monoclinic Li<sub>2</sub>SnGeS<sub>4</sub> (#8) (under biaxial strain of -0.5% in the (100) plane) was studied in GGA-PBEsol, where its cell volume per atom equals 20.5 Å^3/atom. Within r²SCAN, monoclinic C<sub>6</sub>H<sub>7</sub>NO<sub>3</sub> (#11) (remark: doubtful: it includes the strain energy of another functional's geometry) is found to have an E<sub>form</sub> of -0.32 eV atom⁻¹. simple cubic P was studied in r2SCAN+rVV10, where its relative energy vs. the Pa-3 polymorph equals -793.6 meV atom⁻¹. Within r²SCAN, monoclinic K<sub>2</sub>Fe<sub>2</sub>AlGaH<sub>12</sub> (#5) (under biaxial strain of +3% in the (001) plane) is found to have a lattice parameter a of 12.85 Å, a lattice parameter b of 7.663 Å, a c-axis length of 4.254 Å, a volumetric mass density of 2.552 g cm⁻³, a nearest-neighbor distance averaged over all atoms of 1.709 Å and a shortest bond length from Al to its first coordination sphere of 1.792 Å. Within r²SCAN, tetragonal Co<sub>2</sub>AgNi (#123) (remark: doubtful) is found to have a Fermi-surface average of v<sub>F</sub> of 2.785 10⁵ m/s. Within MACE-MPA-0 (machine-learned potential), orthorhombic MgNi<sub>2</sub>O<sub>3</sub> (#71) is found to have a Debye characteristic temperature from elastic data of 640.9 K. monoclinic Ca<sub>2</sub>CuGe<sub>2</sub> (#12) (uniaxial strain ∥ [100]: -1%) was studied in r²SCAN, where its lattice parameter a equals 10.46 Å, its lattice parameter b equals 4.362 Å, its c-axis length equals 10.54 Å, its volumetric mass density equals 4.540 g cm⁻³, its nearest-neighbor distance averaged over all atoms equals 2.733 Å and its shortest bond length from Ge to its first coordination sphere equals 2.504 Å. Within GGA-PBEsol, tetragonal VRuCoAl (#99) is found to have a c<sub>12</sub> of 177.5 GPa, a c<sub>13</sub> of 154.0 GPa, a c<sub>33</sub> of 361.6 GPa, a c<sub>44</sub> of 115.3 GPa, a largest local magnetic moment (spin contribution) of 0.665 μB and a Poisson's ratio (Hill) of 0.289. orthorhombic MnFe<sub>2</sub>CoNi (#42) (uniaxial strain ∥ [010]: +2%) was studied in GGA-PBEsol, where its longest Fe bond length in the first coordination shell equals 2.413 Å and its strain averaged over the two transverse directions equals -0.700 %. tetragonal FePd<sub>2</sub>Zn (#139) (↑↑↓↓ spin order) was studied in HSE (remark: doubtful), where its total energy with respect to the ferromagnetically initialised state equals 80.13 meV per Fe atom. trigonal WSSe (#156) (P3m1 configuration, 13% heteroatomic pairs) was studied in HSE06+D3, where its calculated E<sub>g</sub> equals 1.37 eV. When WSSe (R3m) is measured, the optical gap is 1.77 eV (film, 1 layer, 295 K, micro-photoluminescence peak). tetragonal WOBr<sub>4</sub> (#79) ((001) plane strained biaxially by -2.25%, remaining dimensions unchanged) was studied in GLLB-SC, where its hole eff. mass (directional harmonic avg.) equals 0.752 m_0.